Calculated properties

With the Boltzmann equation for a metal (on r2SCAN's electron-phonon coupling, with PBEsol's spin-orbit correction), we obtain for ScHf2N3 (P6_3mc) (spin-orbit: if heavy) a phonon contribution to the electrical resistivity at 300 K at the r2SCAN level, with any spin-orbit coupling (SOC) correction included of 24.99 μΩ cm, a phonon-limited resistivity at 300 K along the most conductive direction (r2SCAN, with any spin-orbit correction) of 19.74 μΩ cm, a resistivity anisotropy ρ_max/ρ_min (r2SCAN, with any spin-orbit correction) of 1.46, a r2SCAN electron mean free path at 300 K, including any spin-orbit correction of 12.7 nm, an electron Drude lifetime τ_D at T = 300 K from r2SCAN, with spin–orbit correction if any of 20.6 fs and a line resistivity at 8 nm linewidth and 300 K (square cross-section, r2SCAN with any spin-orbit coupling correction) of 43.8 μΩ cm.
Calculations on Er4Co3B16 (Pmm2) with r²SCAN (remark: 4f levels left out) yield a calculated E_gap of 0.0 eV.
Calculations on KSiH3 (Pnma) with HSEsol yield a calculated E_g (direct) of 2.71 eV, a calculated density of 1.53 g/cm3 and an E_hull (compound itself excluded from the hull) of 47 meV per atom.
Calculations on Zn3In2F8 (C2/m) with r2SCAN+rVV10, without spin-orbit coupling, over all directions yield a m_e* of 0.76 m₀.
Calculations on calcite-type InBO3 (R-3c) (temperature: 300) with Boltzmann equation in r2SCAN yield an isotropic average of the lattice thermal conductivity tensor at 300 K (Boltzmann transport, r2SCAN meta-GGA) of 16.66 W m-1 K-1, a r2SCAN phonon thermal conductivity κ_ph in the direction of poorest heat conduction at 300 K of 16.6 W m-1 K-1, a ratio of maximum to minimum directional lattice thermal conductivity at 300 K from the Boltzmann transport equation with the r2SCAN functional of 1.01, a mean phonon Γ/ω at 300 K (r2SCAN BTE) of 1.06 % and a wave-like tunneling fraction of the lattice thermal conductivity at 300 K from the Boltzmann transport equation with r2SCAN of 1.68 %.
With r2SCAN+rVV10, we obtain for KAgSe2 (P4/mbm) a calculated density of 4.70 g/cm3, an E_hull (compound itself excluded from the hull) of 79 meV per atom and a crystal binding energy relative to isolated atoms of 2.94 eV/atom.
Calculations on C14 ScOs2 with r²SCAN yield an average volume per atom of 17 Å3/atom.
Experimentally, CaB2O4 (Pccn) has a volume of 10.35 Å³/atom (diffraction). With r²SCAN, we obtain for CaB2O4 (P6_3) (NM calculation) an average volume per atom of 9 Å3/atom.
Calculations on CaSb2Te4 (R-3m) with Boltzmann equation in r2SCAN+rVV10 yield a wave-like tunneling fraction of the lattice thermal conductivity at 300 K from the Boltzmann transport equation with r2SCAN of 6.19 %, a ratio of maximum to minimum directional lattice thermal conductivity at 300 K from the Boltzmann transport equation with the r2SCAN functional of 2.97, a κ_lat along the lowest-conductivity axis (T = 300 K, BTE, r²SCAN) of 0.90 W m-1 K-1, a mean phonon Γ/ω at 300 K (r2SCAN BTE) of 1.86 % and an isotropic average of the lattice thermal conductivity tensor at 300 K (Boltzmann transport, r2SCAN meta-GGA) of 2.09 W m-1 K-1.
With rev-vdW-DF2, we obtain for Ag4Br (Cmcm) a heat of formation of -0.1 eV/atom.
Calculations on MgPdAs (F-43m) with GGA-PBEsol yield a bulk modulus K of 97 GPa.
Calculations on Pt5Te4 (P21/c) with r²SCAN yield a total magnetic moment per atom of 0.0 μB/atom.
With r2SCAN+D4, we obtain for Bi2Te (P-3m1) a bulk modulus K of 31 GPa.
With HSE, we obtain for LiAgSe2 (P2_1/c) a calculated E_g (direct) of 0.52 eV.
With r2SCAN+U, we obtain for MgRh2TiO6 (R3) a bulk modulus K of 206 GPa.
With r2SCAN+rVV10 with independent particles and HSE06's gap, at long wavelengths, we obtain for DyHS (P6_3/mmc) an independent-particle birefringence Δn in the long-wavelength limit of 0.086 and a n(0) (IPA) of 2.61.
With r2SCAN+U, we obtain for BiNiO4 (I41md) a r2SCAN+U BTE phonon MFP at 50% thermal conductivity accumulation at 300 K of 36.1 nm, a relative weight of four-phonon processes in the scattering of heat-conducting phonons at 300 K (r2SCAN+U Boltzmann transport) of 6.0 % and a ratio of polycrystalline (50 nm grains) to single-crystal lattice thermal conductivity at 300 K in r2SCAN+U of 56 %.
Calculations on BaMoO4 (P2_1/c) (temperature: 300, grain: 10) with r2SCAN+U yield a lattice thermal conductivity along the c axis at 300 K (BTE, r2SCAN+U) of 0.92 W m-1 K-1.
With r2SCAN+rVV10, we obtain for a LiAu2(01-12) slab (R-3m) a γ_surf of 1.0 J/m².
Calculations on the (110) surface of RuSb2O6 (P42/mnm) with r²SCAN yield a γ_surf of 0.5 J/m².
Calculations on Cu2MgSiTe4 (I-42m) (temperature: 600, bands: hse06, carriers: electrons, doping: 19) with perturbation theory (r2SCAN) yield a high-frequency dielectric constant used as input to AMSET of 9.2.
With r²SCAN, we obtain for VTc (Pm-3m) a spectral bandwidth of optical hyperbolicity of 0.00 eV, a C* of 2, a lightness in CIE L*a*b* colour space of 81, an a* of -2, a yellowness (b*) of 0.0 and a lowest plasma energy E_p over electric-field directions of 5.47 eV.
With r²SCAN, we obtain for Pb4MnTi3O12 (I4mm) an average volume per atom of 13 Å3/atom.
With r²SCAN, we obtain for GaAl3S6 (Pc) a bulk modulus K of 37 GPa.